Simulation summary

[DD-RSH-CAM] BaAl2O4 in P6322, H substituting for O (5-fold site), 1 in 24: computed max. energy gap near E_F = 5.189 eV, computed electronic gap between occupied and empty levels = 2.057 eV, cell spin magnetic moment = 1 μB, maximum site-projected spin moment = 0.027 μB; vs experiment: BaAl2O4 (P63): optical gap 6.5 eV (roughly, at 10 K, by ultraviolet excitation spectroscopy, on a powder)
[PBEsol0] monoclinic cesium protactinium fluoride (Cs2PaF7) in C2/c, neutral H(i), 40-atom simulation cell: computed max. energy gap near E_F = 5.045 eV, computed electronic gap between occupied and empty levels = 5.045 eV, cell spin magnetic moment = 1 μB
[HSEsol] rhombohedral Ba2La2ZnW2O12 in R-3, neutral La(i), 38-atom simulation cell: computed max. energy gap near E_F = 2.467 eV, computed electronic gap between occupied and empty levels = 1.115 eV, cell spin magnetic moment = 1 μB, maximum site-projected spin moment = 0.266 μB; vs experiment: undoped Ba2La2ZnW2O12 (R-3): band gap 3.75 eV (powder, diffuse reflectance)
[HSE06] rhombohedral NaBa3SbO6 in R-3c, neutral V(O), 44-atom simulation cell: computed max. energy gap near E_F = 3.036 eV, computed electronic gap between occupied and empty levels = 3.036 eV
[HSE06] rhombohedral ordered In0.5Ga0.5AlO3 in R3m, Mg(Ga), 1 out of 4: computed max. energy gap near E_F = 2.503 eV, computed electronic gap between occupied and empty levels = 1.444 eV, cell spin magnetic moment = 1 μB, maximum site-projected spin moment = 0.716 μB
[HSE06] monoclinic Hg4SiSe6 in Cc, Bi(Si), 1 out of 4: computed max. energy gap near E_F = 0.272 eV
[HSE06] tetragonal ordered In0.4Al0.6P0.2As0.8 in I-4m2, Ge(As) (site 1 of 2), 1 out of 12: computed max. energy gap near E_F = 1.339 eV, computed electronic gap between occupied and empty levels = 0.000 eV
[HSE06] orthorhombic cesium magnesium silver sulfide (CsMgAgS2) in Cmme, neutral Mg(Ag), 30-atom simulation cell: computed max. energy gap near E_F = 2.625 eV, computed electronic gap between occupied and empty levels = 0.266 eV, cell spin magnetic moment = 1 μB, maximum site-projected spin moment = 0.146 μB
[DD-r2SCANH] monoclinic RbTaP2O8 in C2/m, neutral V(P), 36-atom simulation cell: computed max. energy gap near E_F = 3.378 eV, computed electronic gap between occupied and empty levels = 3.330 eV, cell spin magnetic moment = 3 μB, maximum site-projected spin moment = 0.679 μB
[r2SCANh] monoclinic lanthanum aluminum tantalum oxide (LaAlTa2O8) in Cm, neutral V(Ta) (site 2 of 2), 48-atom simulation cell: computed max. energy gap near E_F = 2.074 eV, computed electronic gap between occupied and empty levels = 1.570 eV, cell spin magnetic moment = 1 μB, maximum site-projected spin moment = 0.592 μB
[HSE06] Li10C19PO20 in Cm: computed max. energy gap near E_F = 1.876 eV, computed electronic gap between occupied and empty levels = 1.876 eV, maximum site-projected spin moment = 0.125 μB
[HSEsol] perovskite ZnGeO3 in Pnma, Ti(Ge), dopant: Ti, 25%: computed max. energy gap near E_F = 4.522 eV, computed electronic gap between occupied and empty levels = 4.522 eV
[GGA-PBEsol] Hf3Ti2S10, Cl substituting for S (site 3 of 5) in a sheet, 1 in 20 (remark: doubtful): computed max. energy gap near E_F = 0.592 eV
[HSE06] trigonal CsCaSbCl6 in P312, Pb(Sb), dopant: Pb, 25%: computed max. energy gap near E_F = 3.581 eV, computed electronic gap between occupied and empty levels = 0.888 eV, cell spin magnetic moment = 1 μB, maximum site-projected spin moment = 0.222 μB
[WC] TiSiO4 in F-43m, Ga substituting for Si, 1 in 4: computed max. energy gap near E_F = 4.183 eV, computed electronic gap between occupied and empty levels = 0.000 eV
[DD-RSH-CAM] M'-YTaO4, Sn(Y), 1 out of 4 (remark: doubtful: the run may have ended in a false, metastable or unconverged electronic or spin state): computed max. energy gap near E_F = 3.539 eV, computed electronic gap between occupied and empty levels = 0.000 eV; vs experiment: YTaO4 (P2/c): optical gap 5.1 eV (at an unstated temperature, from absorption and luminescence, on a powder)
[GGA-PBEsol] rhombohedral Cd6ZnS2Se5 in R3m, In(Cd) (site 1 of 6), 1 out of 24: computed max. energy gap near E_F = 0.383 eV, computed electronic gap between occupied and empty levels = 0.000 eV
[HSE06] K2CaCdSb2 in P-4m2, Zn substituting for Cd, 1 in 4: computed max. energy gap near E_F = 1.275 eV, computed electronic gap between occupied and empty levels = 1.275 eV
[GGA-PBEsol] gallium nitride (GaN), Ca(Ga), 1 out of 18: computed max. energy gap near E_F = 1.796 eV, computed electronic gap between occupied and empty levels = 0.000 eV; vs experiment: undoped GaN (P63mc): band gap 3.39 eV (bulk)
[HSE06] orthorhombic ordered HfSn0.5Ge0.5O4 in Cmm2: computed max. energy gap near E_F = 4.365 eV, computed electronic gap between occupied and empty levels = 4.365 eV
[RS-DDH] rhombohedral aluminum nitride (AlN) in R3m: computed max. energy gap near E_F = 5.737 eV, computed electronic gap between occupied and empty levels = 5.737 eV; vs experiment: AlN (wurtzite, P63mc): band gap 6.0 eV (300 K)
[vdW-DF-cx] orthorhombic ordered Cs0.5Na0.5C in Pbcm, Si(C) (5-fold site), 1 out of 16: computed max. energy gap near E_F = 2.415 eV, computed electronic gap between occupied and empty levels = 2.415 eV
[DD-r2SCANH] monoclinic cesium uranium oxide (Cs2U2O7) in C2/m: computed max. energy gap near E_F = 4.716 eV, computed electronic gap between occupied and empty levels = 4.716 eV
[HSE06+D3(BJ)] trigonal ordered Hf0.5Zr0.5S0.5Se1.5 in P3m1, Sb(S) (next to 3 Zr), 1 out of 6 (remark: doubtful): computed max. energy gap near E_F = 0.421 eV
[DD-r2SCANH] orthorhombic Zr2TiGeO8 in C222, neutral Ti(i), 48-atom simulation cell (remark: doubtful: the run may have ended in a false, metastable or unconverged electronic or spin state): computed max. energy gap near E_F = 1.452 eV, computed electronic gap between occupied and empty levels = 0.000 eV, maximum site-projected spin moment = 0.462 μB
[HSE06] monoclinic ordered Hf0.5Zr0.5GeO4 in Pm, neutral V(O) (site 6 of 8), 24-atom simulation cell: computed max. energy gap near E_F = 3.043 eV, computed electronic gap between occupied and empty levels = 3.043 eV
[HSE06] monoclinic calcium manganese tin selenide (Ca2MnSnSe4) in P2/m, neutral Sn(Se) (next to 3 Ca, 1 Mn and 2 Sn), 32-atom simulation cell (remark: doubtful: the run may have ended in a false, metastable or unconverged electronic or spin state): computed max. energy gap near E_F = 0.697 eV, computed electronic gap between occupied and empty levels = 0.497 eV, cell spin magnetic moment = 18 μB
[GW (G0W0 from r2SCAN)] TlBr in P63/mmc: computed max. energy gap near E_F = 3.386 eV, computed electronic gap between occupied and empty levels = 3.386 eV; vs experiment: TlBr (CsCl type, Pm-3m): band gap 2.68 eV (indirect)
[r²SCAN] chalcopyrite ZnSnP2, Na(Sn), 1 out of 8: computed max. energy gap near E_F = 0.984 eV, computed electronic gap between occupied and empty levels = 0.000 eV; vs experiment: undoped ZnSnP2 (I-42d): band gap 1.45 eV (298 K)
[AM05] trigonal Ga3P2As in P3m1, neutral Ga(i), 48-atom simulation cell: computed max. energy gap near E_F = 0.794 eV, computed electronic gap between occupied and empty levels = 0.000 eV
[GW (G0W0 from r2SCAN)] Ge2S3Se in Cm, I substituting for Se, 16.7% I: computed max. energy gap near E_F = 1.756 eV
[r2SCAN+D3(BJ)] Cd8S4SeTe3 in P1: computed max. energy gap near E_F = 0.570 eV, computed electronic gap between occupied and empty levels = 0.570 eV